Computed values

When M'-YTaO4 [P2/c] (-2.25% biaxial strain in the (001) plane) is calculated with GGA-PBE, the calculated band gap is 3.97 eV. Measurements on YTaO4 (P2/c) find an optical gap of 5.1 eV (at an unstated temperature, from absorption and luminescence, on a powder).
We ran PBE+D3(BJ) on In5Bi3 [R3m] and found that its density of states within about 0.2 eV of the Fermi level is 0.494 states/eV per atom.
When Cd4SbB3O10 [Cm, #8] is calculated with GGA-PBE, the volume is 12.7 Å³ per atom.
When CrGeTe2 [Pnnm] (+1.6% biaxial strain in the (001) plane) is calculated with GGA-PBE, the magnetic moment is 1.00 μB per atom.
We ran PW91 on TaRu3 [Pm-3m, #221] and found that its density of states within about 0.2 eV of the Fermi level is 1.151 states/eV per atom, its mean Fermi velocity is 4.724 10⁵ m/s, its shear modulus (Hill average) is 130.1 GPa, its Young's modulus (Hill average) is 339.0 GPa, its elastic constant C11 is 399.3 GPa and its elastic constant C12 is 230.2 GPa.
When MnP-type FeP (-1% (001) biaxial strain) is calculated with GGA-PBEsol (remark: not the ground state), the volume is 10.8 Å³ per atom. In the lab, unstrained FeP (Pnma) shows a volume of 11.80 Å³/atom (diffraction).
We ran PBE+U on PbSrTi2O6 [P4mm, #99] (remark: doubtful) and found that its electron effective mass is 0.77 electron masses.
When ZrTiO4 [P21, #4] (uniaxially strained by -1.5% along [010]) is calculated with DFT-LDA, the lattice constant a is 4.943 Å, the lattice constant b is 4.955 Å, the lattice constant c is 5.104 Å, the density is 5.469 g/cm³, the mean distance to the nearest neighbour is 1.969 Å and the shortest distance from Zr to its first shell of neighbours is 2.022 Å. Measurements on unstrained ZrTiO4 (orthorhombic, Pbcn) find a density of 5.15 g/cm³ (theoretical density from unit cell).
We ran GGA-PBE on Hf2Nb2CrN5 [I4/mmm] and found that its magnetic moment is 0.22 μB per atom.
We ran GGA-PBEsol on MgZn3S3Te [P3m1, #156] (uniaxially strained by -1.5% along [11-20]) and found that its energy relative to the unstrained cell is 1.172 meV/atom and its uniaxial stress, positive in tension is -1.137 GPa.
We ran DFT-LDA on Ga4N3P [Imm2] and found that its formation energy is -0.14 eV per atom.
We ran PBE+D3(BJ)-ATM on NbO2 [I41/amd, #141] (-1.5% (001) biaxial strain) and found that its density of states within about 0.2 eV of the Fermi level is 0.225 states/eV per atom, its energy relative to the unstrained cell is 12.17 meV/atom and its mean in-plane stress, positive in tension is -11.60 GPa.